Computed values

Al7Zn16Ag8BO32 (No. 121) was studied in r2SCANh, where its calculated bandgap energy equals 1.62 eV.
Within G0W0 with spin-orbit coupling, HgZnSe2 (P-4m2) is found to have a calculated bandgap energy of 0.83 eV.
Within r2SCAN meta-GGA, Sn12AgSr3O16 (No. 1) is found to have a calculated bandgap energy of 0.00 eV.
beta-Ga2Se3 (Cc) (start: r²SCAN) was studied in GW (G₀W₀@r2SCAN), where its calculated bandgap energy equals 2.49 eV. In experiments on Ga2Se3 (Cc), the band gap is 1.98 eV (β, 300 K, indirect, optical absorption).
Hf3ZrO8 (P1) was studied in evGW0, where its calculated bandgap energy equals 6.44 eV.
Y2BaS4 (No. 62) was studied in DD-RSH-CAM with spin-orbit coupling, where its calculated bandgap energy equals 3.19 eV.
Within HSE06 hybrid DFT, ilmenite NaBiO3 (R-3) is found to have a calculated bandgap energy of 2.67 eV. Measurements on it find a band gap of 2.6 eV.
Within HSE06+D3, NbTe16Se7O56 (Cm) is found to have a calculated bandgap energy of 0.00 eV.
VCr2Mg28CaO32 (No. 42) was studied in HSE06 hybrid DFT, where its calculated bandgap energy equals 2.25 eV.
WIn6O12 (No. 148) was studied in HSE06 hybrid DFT, where its calculated bandgap energy equals 3.77 eV.
Within DD-r2SCANH with spin-orbit coupling, Ga8Cu7AgO16 (No. 1) is found to have a calculated bandgap energy of 1.91 eV.
SnHgCu2Te2Se2 (No. 42) was studied in HSE06 hybrid DFT, where its calculated bandgap energy equals 0.16 eV.
Within r2SCAN+rVV10, Bi24ZrSb7S48 (P1) is found to have a calculated bandgap energy of 0.00 eV.
SbB15Se16 (No. 8) was studied in HSE06 hybrid DFT, where its calculated bandgap energy equals 1.27 eV.
MoTa2Ti3B4 (No. 38) was studied in r2SCAN meta-GGA, where its calculated bandgap energy equals 0.00 eV.
Within an optimally tuned hybrid, delta-AlO3H3 is found to have a calculated bandgap energy of 10.05 eV.
Within HSE06 hybrid DFT, DyHCl2 (No. 194) (remark: 4f levels left out) is found to have a calculated bandgap energy of 5.38 eV.
Within r2SCAN meta-GGA, EuO (Fm-3m) is found to have a calculated bandgap energy of 0.00 eV. As measured, it has a band gap of 1.12 eV.
Within DD-r2SCANH with spin-orbit coupling, CdBeSe2 (Pna21) is found to have a calculated bandgap energy of 3.21 eV.
SnLa2O5 (No. 62) was studied in HSE06 hybrid DFT, where its calculated bandgap energy equals 4.56 eV.
Within G0W0 with spin-orbit coupling, Rb2SiF6 (No. 225) is found to have a calculated bandgap energy of 12.70 eV.
Within r2SCAN+rVV10, Zn2AgF5 (No. 63) is found to have a calculated bandgap energy of 1.81 eV.
Within r2SCAN+rVV10, Au3AgRb2I8 (No. 15) is found to have a calculated bandgap energy of 0.77 eV.
Zr2CSe MAX phase was studied in r2SCAN+rVV10, where its calculated bandgap energy equals 0.00 eV. Experiment gives it a band gap of 0 eV (211 MAX phase, hexagonal, metallic, no gap).